DFT-PBEsol run on ordered CdS0.25Se0.5Te0.25 in P3m1, no. 156 finished: computed gap between filled and empty levels = 0.018 eV
DFT-PBEsol run on ordered AlP0.4As0.6 (010) surface in Cm, no. 8, thickness t = 5.9 Å finished: electron affinity = 5.2 eV
DFT-PBEsol run on NaNbN2 in R-3m finished: lattice constant a = 3.108 Å, lattice constant c = 16.88 Å, density = 5.077 g/cm³, mean distance to the nearest neighbour = 2.197 Å, mean distance from Na to its 6 nearest neighbours = 2.488 Å [measured: a = 3.144, c = 16.942 Å (single crystal, single-crystal diffraction)]
DFT-PBE run on Mn-Fe-Co compound MnFeCo2 in Immm, no. 71, (010) facet, thickness t = 4.1 Å finished: work function = 4.8 eV